First-principles data

cubic BAs (space group F-43m) by r2SCAN+D3(BJ) => G_VRH 139.5 GPa, VRH-averaged elastic modulus E 317.2 GPa, elastic modulus C11 295.5 GPa, elastic modulus C12 70.74 GPa, elastic modulus C44 161.2 GPa, ν_VRH 0.137 [observed: shear modulus 128 GPa (cubic), Young's modulus 388 GPa (cubic, single crystal), C11 291 GPa (single crystal, 295 K, picosecond interferometry), C12 76 GPa (single crystal, 295 K, picosecond interferometry), C44 149 GPa (cubic, single crystal, 298 K), Poisson's ratio 0.22 (cubic)]
orthorhombic Pt2Ge3 (platinum germanide) (space group Pnma, No. 62), (100) slab, d_slab = 8.2 Å by optB88-vdW => electronic density of states near the Fermi level (within about 0.2 eV) 0.573 states/eV per atom
monoclinic LuScSi2O7 (space group C2, No. 5), neutral oxygen monovacancy (V_{O}) (site 1 of 4), supercell size: 33 atoms by PBEsol => displacement d_max of the most displaced host atom 0.199 angstrom
rhombohedral CdInAlO4 (cadmium indium aluminum oxide) (space group R3m, No. 160), (11-20) slab, d_slab = 6.7 Å by HSE06 => ionisation energy 7.05 eV
orthorhombic ordered SnS1.5Te0.5 (space group Ima2, No. 46), tin-site indium (In_{Sn}) (next to 4 S and 2 Te), site fraction 1/8 by LDA => calculated energy of the lowest unoccupied state relative to the highest occupied state 0.000 eV
Sc5AlN6 (space group C2/m), Se substituting for N (next to 6 Sc), 1 in 12 by SevenNet-0 (machine-learned potential) => energy of substitution 3.02 eV
anti-CdI2-type dititanium oxide (space group P-3m1, No. 164), (10-10) slab, d_slab = 7.7 Å by PBE => average nearest-neighbour interatomic distance 2.063 angstrom, film thickness t from the outermost nuclear positions 6.435 angstrom, shortest nearest-neighbor distance 1.999 angstrom
monoclinic PbSiSn2 (space group Cm, No. 8) by vdW-DF-C09 => volume 32.9 Å3/atom
trigonal TiMoSe2Te2 (space group P3m1, No. 156), neutral selenium antisite on the tellurium site (Se_{Te}) (next to 3 Mo), supercell size: 24 atoms by r²SCAN => electronic density of states near the Fermi level (within about 0.4 eV) 0.294 states/eV per atom
Li2ReCl6 (lithium rhenium chloride), two-dimensional (2D) nanosheet by PBE => conduction band minimum below the vacuum level 5.30 eV
titanium dioxide, (100)-oriented slab, approx. thickness 9 Å, S instead of the outermost O by PBE => average nearest-neighbour interatomic distance 1.971 angstrom, thickness t measured between outermost atomic centres 10.02 angstrom, dNN between a substituted site and the rest of the film 2.310 angstrom
rhombohedral nickel subsulfide, (0001) slab, d_slab = 4.7 Å by PET-MAD-S 1.6 (machine-learned potential) => γ_surf 1.38 J/m^2
orthorhombic PtNi3Si4 (platinum nickel silicide) (space group Amm2, No. 38), neutral nickel monovacancy (V_{Ni}) (11-fold site), 32-atom cell, μi = μi(pure element) by r²SCAN (remark: doubtful: it includes the strain energy of another functional's geometry) => ΔEf 1.74 eV
tetragonal ordered RbBr0.5I0.5 (space group P4/mmm, No. 123), (110) slab, d_slab = 17.7 Å by SevenNet-l3i5 (machine-learned potential) => γ_surf 0.05 J/m^2
Ga3Al4P7 (space group R3m), Sn substituting for P (site 4 of 7), 14.3% Sn by BLYP (remark: doubtful) => total magnetization of the cell 0.226 μ_B, maximum local spin moment 0.107 μ_B
hcp Re (space group P63/mmc), neutral Re interstitial, 48-atom cell by r²SCAN => displacement d_max of the most displaced host atom 1.322 angstrom
trigonal tin dioxide (space group P-3m1, No. 164), two-dimensional (2D) nanosheet, thickness of 2 layers by PBE+D3(BJ) => cleavage energy Ecl 0.34 J/m^2
TaW2 (space group Fmmm), neutral H interstitial, 36-atom cell by r²SCAN => electronic density of states near the Fermi level (within about 0.4 eV) 0.425 states/eV per atom
cubic TiVCo6N2 (titanium vanadium cobalt nitride) (space group Fm-3m, No. 225) by WC (remark: doubtful: it includes the strain energy of another functional's geometry) => ΔH_mix relative to VCo3N (Pm-3m) and TiCo3N (Pm-3m) -2.541 meV/atom
rhombohedral Cd2Zn5O7 (cadmium zinc oxide) (space group R3m, No. 160), neutral zinc monovacancy (V_{Zn}) (site 2 of 5), supercell size: 42 atoms by PBE (remark: doubtful: the moment doesn't fit the electron count, so bands are partly filled on this k-mesh) => total magnetization of the cell 1.751 μ_B, maximum local spin moment 0.338 μ_B
monoclinic Ti4Ge2Ni3Si3 (space group C2, No. 5) by r²SCAN => volume 14.0 Å3/atom
orthorhombic zinc silicon nitride (space group Pna21, No. 33), (100) slab, d_slab = 13.1 Å by PET-MAD-S 1.6 (machine-learned potential) => γ_surf 2.08 J/m^2
Pb5S4Te (space group R-3m), (11-20) surface, 8.6 Å film by optB86b-vdW (remark: doubtful: it includes the strain energy of another functional's geometry) => γ_surf 0.48 J/m^2
SnBiSbTe4 (space group C2/m), sheet, 2 layers by r2SCAN+rVV10 => cleavage energy Ecl 0.29 J/m^2
HfSn2SiO8 (space group P-1) by PBE0 (remark: doubtful: it includes the strain energy of another functional's geometry) => ΔH_mix relative to Sn3SiO8 (R-3) and Hf3SiO8 (R-3) -5.510 meV/atom
monoclinic ordered MgSi0.5Ge0.5O3 (space group Cm, No. 8) by HSE06@PBE => calculated band gap Eg 5.34 eV
In2AlSb3 (space group P3m1), (11-20) surface, 9.1 Å film by LAK => conduction band minimum below the vacuum level 3.73 eV
rhombohedral GeBi2Se2Te2 (space group R-3m, No. 166), (10-11) slab, d_slab = 7.1 Å by PBEsol => γ_surf 0.35 J/m^2
CuAu-ordered GaSb0.5As0.5 (space group P-4m2, No. 115), gallium-site zinc (Zn_{Ga}), site fraction 1/16 by PBE+D3 (remark: doubtful: it includes the strain energy of another functional's geometry) => energy of substitution 0.47 eV
trigonal ordered InAs0.5Sb0.5 (space group P3m1, No. 156), (11-20) slab, d_slab = 9.1 Å by r²SCAN (remark: doubtful: it includes the strain energy of another functional's geometry) => γ_surf 0.39 J/m^2
trigonal SnPt2Se6 (tin platinum selenide) (space group P-3m1, No. 164), selenium-site phosphorus (P_{Se}) (site 1 of 3), site fraction 1/24 by PET-OMat-S (machine-learned potential) (remark: doubtful: it includes the strain energy of another functional's geometry) => energy of substitution 0.59 eV
orthorhombic ordered Na2MgSe0.5S1.5 (space group Fmm2, No. 42) by PBEsol => average distance from S to its 6 nearest neighbors 2.678 angstrom